Calculated properties

| Compound | Symmetry | System | Functional | Result | experimental value |
|---|---|---|---|---|---|
| Co₇Pd₂ | P-62m | - | PBEsol | elastic modulus C13 129.3 GPa; elastic modulus C33 381.3 GPa; elastic modulus C44 38.72 GPa; maximum local spin moment 1.783 μB; Poisson's ratio (Voigt–Reuss–Hill average) 0.380; polycrystalline longitudinal elastic wave velocity vl 5.440 km s⁻¹ | - |
| UAs2 | P4/nmm | - | PBEsol | elastic modulus C13 59.56 GPa; elastic modulus C33 183.8 GPa; elastic modulus C44 58.59 GPa; maximum local spin moment 1.220 μB; Poisson's ratio (Voigt–Reuss–Hill average) 0.260; polycrystalline longitudinal elastic wave velocity vl 4.347 km s⁻¹ | ordered moment 1.6 μB (tetragonal, for U, neutron diffraction) |
| PdSe | P6₃/mmc | - | BEEF-vdW | elastic modulus C13 79.28 GPa; elastic modulus C33 143.2 GPa; elastic modulus C44 12.51 GPa; Poisson's ratio (Voigt–Reuss–Hill average) 0.456 | - |
| Ba₂BiH | P4/nmm | - | r²SCAN | elastic modulus C13 11.37 GPa; elastic modulus C33 75.35 GPa; elastic modulus C44 15.67 GPa; Poisson's ratio (Voigt–Reuss–Hill average) 0.220; polycrystalline longitudinal elastic wave velocity vl 3.079 km s⁻¹; aggregate shear-wave velocity VS 1.844 km s⁻¹ | - |
| NaBSe₂ | I-42d | - | PBEsol | elastic modulus C13 36.35 GPa; elastic modulus C33 53.01 GPa; elastic modulus C44 30.82 GPa; Poisson's ratio (Voigt–Reuss–Hill average) 0.344; polycrystalline longitudinal elastic wave velocity vl 4.261 km s⁻¹; aggregate shear-wave velocity VS 2.076 km s⁻¹ | - |
| In₄Ga₂P₃As₃ | P3m1 | - | r²SCAN | elastic modulus C13 35.98 GPa; elastic modulus C33 135.4 GPa; elastic modulus C44 31.12 GPa; Poisson's ratio (Voigt–Reuss–Hill average) 0.273; Vickers hardness (empirical model) 5.372 GPa; polycrystalline longitudinal elastic wave velocity vl 4.761 km s⁻¹ | - |
| B2AsP | P-4m2 | - | PBEsol | elastic modulus C13 77.09 GPa; elastic modulus C33 309.4 GPa; elastic modulus C44 165.4 GPa; Poisson's ratio (Voigt–Reuss–Hill average) 0.145; Vickers hardness (empirical model) 21.70 GPa; polycrystalline longitudinal elastic wave velocity vl 9.068 km s⁻¹ | - |
| IrPt | I4₁/amd | - | r²SCAN | elastic modulus C13 242.5 GPa; elastic modulus C33 491.0 GPa; elastic modulus C44 163.7 GPa; Poisson's ratio (Voigt–Reuss–Hill average) 0.305; polycrystalline longitudinal elastic wave velocity vl 4.876 km s⁻¹; aggregate shear-wave velocity VS 2.584 km s⁻¹ | - |
| GaAl₃P₃As | R3m | - | r²SCAN | elastic modulus C13 42.46 GPa; elastic modulus C33 173.5 GPa; elastic modulus C44 45.24 GPa; Poisson's ratio (Voigt–Reuss–Hill average) 0.252; Vickers hardness (empirical model) 7.702 GPa; polycrystalline longitudinal elastic wave velocity vl 7.003 km s⁻¹ | - |
| Cd3Be2Se4Te | R3m | - | r²SCAN | elastic modulus C13 38.07 GPa; elastic modulus C33 120.8 GPa; elastic modulus C44 16.02 GPa; Poisson's ratio (Voigt–Reuss–Hill average) 0.346; polycrystalline longitudinal elastic wave velocity vl 3.845 km s⁻¹; aggregate shear-wave velocity VS 1.864 km s⁻¹ | - |
| CrTiSiC₃ | P3m1 | - | PBEsol | elastic modulus C13 115.4 GPa; elastic modulus C33 341.3 GPa; elastic modulus C44 5.42 GPa; maximum local spin moment 1.378 μB; Poisson's ratio (Voigt–Reuss–Hill average) 0.411 | - |
| LiGeBiTe₃ | P3m1 | - | r²SCAN | elastic modulus C13 16.84 GPa; elastic modulus C33 44.74 GPa; elastic modulus C44 5.79 GPa; Poisson's ratio (Voigt–Reuss–Hill average) 0.320; polycrystalline longitudinal elastic wave velocity vl 2.772 km s⁻¹; aggregate shear-wave velocity VS 1.426 km s⁻¹ | - |
| Na₅AuAs₂ | R-3m | - | PBEsol | elastic modulus C13 9.10 GPa; elastic modulus C33 70.19 GPa; elastic modulus C44 5.51 GPa; Poisson's ratio (Voigt–Reuss–Hill average) 0.334; polycrystalline longitudinal elastic wave velocity vl 3.228 km s⁻¹; aggregate shear-wave velocity VS 1.611 km s⁻¹ | - |
| NaIn₄I₅ | R-3m | - | HSE06 | elastic modulus C13 12.15 GPa; elastic modulus C33 20.18 GPa; elastic modulus C44 10.18 GPa; Poisson's ratio (Voigt–Reuss–Hill average) 0.315; polycrystalline longitudinal elastic wave velocity vl 2.235 km s⁻¹; aggregate shear-wave velocity VS 1.162 km s⁻¹ | - |
| LiZn₂AlSe₄ | I-4 | at the lattice parameters of LiCd₂AlSe₄ | HSE06 | elastic modulus C13 19.73 GPa; elastic modulus C33 52.85 GPa; elastic modulus C44 28.38 GPa; Poisson's ratio (Voigt–Reuss–Hill average) 0.201; polycrystalline longitudinal elastic wave velocity vl 3.981 km s⁻¹; aggregate shear-wave velocity VS 2.435 km s⁻¹ | - |
| wurtzite ZnTe | P63mc | - | PBEsol | elastic modulus C13 27.51 GPa; elastic modulus C33 100.0 GPa; elastic modulus C44 19.52 GPa; Poisson's ratio (Voigt–Reuss–Hill average) 0.297; polycrystalline longitudinal elastic wave velocity vl 3.787 km s⁻¹; aggregate shear-wave velocity VS 2.034 km s⁻¹ | ZnTe (F-43m): Poisson's ratio 0.3 (isotropic average of measured elastic constants), longitudinal speed of sound 3.8 km/s (298 K) |
| Fe2Co2Sn | R-3m | - | LDA | elastic modulus C13 131.7 GPa; elastic modulus C33 326.8 GPa; elastic modulus C44 67.13 GPa; maximum local spin moment 2.459 μB; magnetocrystalline anisotropy energy E_MCA (positive favors an easy axis) 0.096 meV atom⁻¹; MAE per unit volume (positive for easy-axis anisotropy) 1.277 MJ/m³ | - |
| MnGeN2 | P63/mmc | - | HSE06 | elastic modulus C13 101.5 GPa; elastic modulus C33 684.6 GPa; elastic modulus C44 136.3 GPa; maximum local spin moment 2.890 μB; Poisson's ratio (Voigt–Reuss–Hill average) 0.212; polycrystalline longitudinal elastic wave velocity vl 7.998 km s⁻¹ | MnGeN2 (Pna21): ordered moment 3.5 μB (for Mn, 298 K) |
| Cr₄Mg₂CAs | P-3m1 | - | PBEsol | elastic modulus C13 71.72 GPa; elastic modulus C33 258.7 GPa; elastic modulus C44 75.54 GPa; maximum local spin moment 0.201 μB; Poisson's ratio (Voigt–Reuss–Hill average) 0.240; polycrystalline longitudinal elastic wave velocity vl 6.702 km s⁻¹ | - |
| Fe5Pt4Co | P4/mmm | - | PBEsol | elastic modulus C13 176.3 GPa; elastic modulus C33 329.5 GPa; elastic modulus C44 122.1 GPa; maximum local spin moment 2.905 μB; Poisson's ratio (Voigt–Reuss–Hill average) 0.302; polycrystalline longitudinal elastic wave velocity vl 5.049 km s⁻¹ | - |
| RbSrSb | P6₃/mmc | - | PBEsol | elastic modulus C13 14.02 GPa; elastic modulus C33 37.52 GPa; elastic modulus C44 21.55 GPa; Poisson's ratio (Voigt–Reuss–Hill average) 0.218; polycrystalline longitudinal elastic wave velocity vl 3.297 km s⁻¹; aggregate shear-wave velocity VS 1.980 km s⁻¹ | - |
| ZrIr₂Pt | P4/mmm | - | vdW-DF-cx | elastic modulus C13 214.2 GPa; elastic modulus C33 415.9 GPa; elastic modulus C44 202.6 GPa; Poisson's ratio (Voigt–Reuss–Hill average) 0.263; polycrystalline longitudinal elastic wave velocity vl 5.268 km s⁻¹; aggregate shear-wave velocity VS 2.987 km s⁻¹ | - |
| NaLiPb₂Cl₆ | R3 | - | PBEsol | elastic modulus C13 15.50 GPa; elastic modulus C33 25.37 GPa; elastic modulus C44 10.49 GPa; Poisson's ratio (Voigt–Reuss–Hill average) 0.334; polycrystalline longitudinal elastic wave velocity vl 2.763 km s⁻¹; aggregate shear-wave velocity VS 1.379 km s⁻¹ | - |
| MgLa₂SiO₆ | R-3 | - | PBEsol | elastic modulus C13 101.4 GPa; elastic modulus C33 352.7 GPa; elastic modulus C44 85.94 GPa; Poisson's ratio (Voigt–Reuss–Hill average) 0.350; polycrystalline longitudinal elastic wave velocity vl 6.295 km s⁻¹; aggregate shear-wave velocity VS 3.020 km s⁻¹ | - |